Simulation summary

- NbNi2Al3 (P4/mmm): MS2 density of states within about 0.2 eV of the Fermi level 0.394 states/eV per atom
- Ta5Pt (C2/m): EAM (force field) shear modulus (Hill average) 61.51 GPa, Young's modulus (Hill average) 166.6 GPa, Poisson's ratio (Hill average) 0.354, longitudinal speed of sound in a polycrystal 3.992 km/s, transverse speed of sound in a polycrystal 1.899 km/s, elastic Debye temperature 243.3 K
- N2H8AtCl (F-43m, #216), at 3 GPa: PBEsol volume 10.5 Å³/atom
- CsLiSnF6 (P312, #149): LDA volume 16.8 Å³/atom
- cubic calcium metasilicate perovskite, +2% uniaxial strain along [001]: PBEsol static permittivity 23.1; vs experiment: unstrained CaSiO3 (wollastonite, P-1): static permittivity = 6.57 (60 Hz, 250 mesh powder in liquid, powder in dielectric liquid)
- LaLuP2 (P4/mmm, #123): r2SCAN energy of formation -1.71 eV/atom
- Na2PdO2 (Cmc2_1, #36): HLE17 (remark: doubtful) mean electron mass 1.92 m_e
- SrBaAsCl (R3m, #160): PET-OMat-S (machine-learned potential) lowest optical phonon at the zone centre (negative if imaginary) 69.68 cm⁻¹
- Sc2In2AlN5 (R3m, #160): r2SCAN+D3(BJ)-ATM hole mass (harmonic mean over directions) 0.574 m_e
- ZrMo5 (P4/mmm): PET-OMat-S (machine-learned potential) (remark: without LO-TO splitting) top optical phonon 251 cm-1
- Co2AlSi2 (P-3m1, #164): r2SCAN-L density of states within about 0.2 eV of the Fermi level 0.301 states/eV per atom
- Hf2RhAu3 (P4mm, #99), +0.5% uniaxial strain along [110]: HISS density of states within about 0.2 eV of the Fermi level 0.324 states/eV per atom, energy relative to the unstrained cell 0.396 meV/atom, uniaxial stress, positive in tension 1.391 GPa
- FeCo3Ni2 (P2/m, #10): r2SCAN volume 10.9 Å³/atom
- B19 MoRh (Pmma, #51): HSE06 lowest optical phonon at the zone centre (negative if imaginary) -89.80 cm⁻¹
- La2AlTe (P4/mmm): PET-OMat-S (machine-learned potential) (remark: without LO-TO splitting) top optical phonon 187 cm-1
- MgCdSTe (P3m1), +1% uniaxial strain along [0001], other dimensions held: PET-OMat-S+D3(BJ) (machine-learned potential) lowest optical phonon at the zone centre (negative if imaginary) 35.17 cm⁻¹
- potassium lanthanum sulfide (R-3m, #166), -3% uniaxial strain along [1-100]: SOGGA volume 27.6 Å³/atom; vs experiment: unstrained KLaS2 (R-3m): volume = 28.79 Å³/atom (300 K, diffraction)
- MgIrAgAl (F-43m, #216): HSE06 bulk modulus 140 GPa
- Zr2TiCo6Sn3 (Immm): vdW-DF-cx net moment 0.51 μB/atom
- BaNi2P2 (I4/mmm, #139): PBEsol+DMFT largest lasting moment of a d shell in the paramagnet 0.064 μB, largest instantaneous moment of a d shell 1.011 μB, mass enhancement of the quasiparticles 1.185
- Ti3In (Fmmm, #69): PBEsol volume 17.5 Å³/atom
- cobalt orthovanadate (P-1, #2): PBEsol shear modulus (Hill average) 32.87 GPa, Young's modulus (Hill average) 87.02 GPa, largest spin moment on one atom 2.360 μB, Poisson's ratio (Hill average) 0.324, longitudinal speed of sound in a polycrystal 5.299 km/s, transverse speed of sound in a polycrystal 2.706 km/s
- germanium diarsenide (Pa-3, #205), on the lattice of SiAs2: LDA density of states within about 0.4 eV of the Fermi level 0.271 states/eV per atom
- Hf3SSe5 (P3m1, #156): rVV10 lowest optical phonon at the zone centre (negative if imaginary) 18.10 cm⁻¹
- Rb2TaSBr5 (I4mm, #107): r2SCAN theoretical band gap 2.03 eV
- Hf2PdAu3 (P4mm, #99): r2SCAN+SOC volume 17.8 Å³/atom
- Sc6Sn2N (Fm-3m): PBEsol (remark: without LO-TO splitting) top optical phonon 474 cm-1
- ZrAuAl (F-43m, #216): LDA bulk modulus 137 GPa
- TaNbMoNi (F-43m): r2SCAN volume 15.6 Å³/atom
- LiAuH2 (R-3m, #166), -3% uniaxial strain along [11-20], other dimensions held: vdW-DF2 theoretical smallest direct gap 1.335 eV
- Ba2SeH2 (P-3m1, #164), at 2 GPa: DD-r2SCANH theoretical smallest direct gap 3.994 eV
- Au3AlRh2S6 (C2/m, #12): rSCAN mean electron mass 0.54 m_e